DFT results

According to r²SCAN, cubic perovskite CsSrCl<sub>3</sub> (no spin) has a G of 12 GPa and a Young modulus of 30 GPa. According to r²SCAN, GdBeB in P-6m2 has a volume of 14.5 Å³ per atom. According to r²SCAN, tetragonal Ac<sub>2</sub>MgO<sub>4</sub> in I4/mmm has a formation energy from the elements of -3.28 eV per atom. At the optB86b-vdW level, monoclinic Li<sub>4</sub>PdSe<sub>2</sub>S in C2/m shows a net spin moment of 0.00 μB per atom. According to r²SCAN, LaRhTe in P3m1 has a volume of 25.1 Å³ per atom. At the PBE level, rhombohedral LiCoPdF<sub>6</sub> in R3 shows a formation energy from the elements of -1.82 eV per atom. At the r²SCAN level, La2Pd3Zn14 in R-3m shows a net spin moment of 0.00 μB per atom. At the r²SCAN+rVV10 level, trigonal CoSn<sub>3</sub>Se<sub>8</sub> in P-3m1 shows a volume of 23.3 Å³ per atom. At the PBE level, Li5Mn3Al2O10 in P-1 shows a D<sub>calc</sub> of 3.81 g/cm³, a decomposition energy (negative if stable) of 32 meV/atom and an E<sub>coh</sub> per atom of 5.06 eV per atom. At the r²SCAN level, monoclinic AgF<sub>3</sub> in C2/c shows a net spin moment of 0.00 μB per atom. According to r²SCAN, Mg5Au5Sn7 in R3m has a D<sub>calc</sub> of 7.94 g/cm³, an E<sub>coh</sub> per atom of 3.23 eV per atom and a DOS(E<sub>F</sub>) of 0.326 per eV per atom. At the r²SCAN level, o-SiP<sub>2</sub> in Pnma shows a D<sub>calc</sub> of 2.32 g/cm³ and an E<sub>coh</sub> per atom of 3.97 eV per atom. At the r²SCAN level, monoclinic YMnFe<sub>4</sub>S<sub>4</sub> in P2/m shows a calculated band-gap energy of 0.00 eV. At the r²SCAN level, cubic Cs<sub>2</sub>ScInBr<sub>6</sub> in Fm-3m shows a formation energy from the elements of -1.79 eV per atom. At the r²SCAN+rVV10 level, rhombohedral Lu<sub>2</sub>Te<sub>3</sub> in R-3m shows a volume of 32.8 Å³ per atom. According to r²SCAN+U, monoclinic CoPa<sub>2</sub>O<sub>6</sub> in C2/c has a highest magnetic moment on any atom of 2.62 μB, a μ_0M_s of 0.00 T and an E(lowest non-FM order) − E(FM) of -1 meV per magnetic atom. According to r²SCAN+U, monoclinic CsFeTiO<sub>4</sub> in Cm has a highest magnetic moment on any atom of 3.76 μB, a μ_0M_s of 0.00 T and an E(lowest non-FM order) − E(FM) of -8 meV per magnetic atom. According to PBE, K2PtH6 in Fm-3m has a formation energy from the elements of -0.41 eV per atom. Experiment gives PbO2 (P42/mnm) a volume of 13.88 Å³/atom (diffraction). At the r²SCAN level, PbO2 in I41/amd shows a volume of 16.0 Å³ per atom. At the r²SCAN level, trigonal CaICl in P-3m1 shows a net spin moment of 0.00 μB per atom. According to r²SCAN+D4, La2TeI4 in P21/m has a D<sub>calc</sub> of 5.35 g/cm³ and a decomposition energy (negative if stable) of 30 meV/atom. According to r²SCAN+U, FeVO3(OH) in Pmn21 has a D<sub>calc</sub> of 4.17 g/cm³ and a decomposition energy (negative if stable) of 41 meV/atom. According to r²SCAN+rVV10, TlCuOF in I212121 has a current spin polarization P (maximized over direction) of 0.0 %, a maximum altermagnetic spin splitting of 0.00 eV, an average altermagnetic spin splitting of 0.000 eV and an altermagnetic (AM) stabilisation energy ΔE = min(E<sub>non</sub>-AM) − min(E<sub>AM</sub>) of -27.6 meV per magnetic atom. At the r²SCAN level, monoclinic Ba<sub>2</sub>IrH<sub>5</sub> in Cc shows a D<sub>calc</sub> of 5.96 g/cm³, a decomposition energy (negative if stable) of 3 meV/atom and an E<sub>coh</sub> per atom of 3.53 eV per atom. According to r²SCAN+rVV10, monoclinic TlCr<sub>2</sub>F<sub>7</sub> in C2/m has a net spin moment of 0.00 μB per atom. According to r²SCAN+U, monoclinic MnV<sub>2</sub>O<sub>6</sub> in C2 (remark: the magnetic order is undecided) has a net spin moment of 0.56 μB per atom. At the r²SCAN+rVV10 level, triclinic MgV<sub>4</sub>S<sub>5</sub> in P-1 shows a highest magnetic moment on any atom of 2.39 μB, a μ_0M_s of 0.00 T and an E(lowest non-FM order) − E(FM) of -176 meV per magnetic atom. According to r²SCAN, tetragonal NaFeP in P4/nmm has a G of 38 GPa and a Young modulus of 91 GPa. According to r²SCAN+U, orthorhombic LaNiO<sub>3</sub> in Pnma has a highest magnetic moment on any atom of 1.19 μB, a μ_0M_s of 0.20 T, an unsigned degree of spin polarisation at E<sub>F</sub> of 100 % and an E(lowest non-FM order) − E(FM) of 25 meV per magnetic atom. At the r²SCAN level, orthorhombic Cs<sub>2</sub>AgV<sub>2</sub>O<sub>7</sub> in Imm2 shows a D<sub>calc</sub> of 3.23 g/cm³ and an E<sub>coh</sub> per atom of 4.88 eV per atom. According to r²SCAN, cubic MgRu<sub>2</sub>Sb in Fm-3m has a D<sub>calc</sub> of 9.47 g/cm³, a decomposition energy (negative if stable) of 39 meV/atom, an E<sub>coh</sub> per atom of 4.45 eV per atom and a DOS(E<sub>F</sub>) of 0.35 per eV per atom. According to HSEsol, trigonal Y<sub>4</sub>Ge<sub>2</sub>BrCl<sub>3</sub> in P3m1 has a net spin moment of 0.00 μB per atom.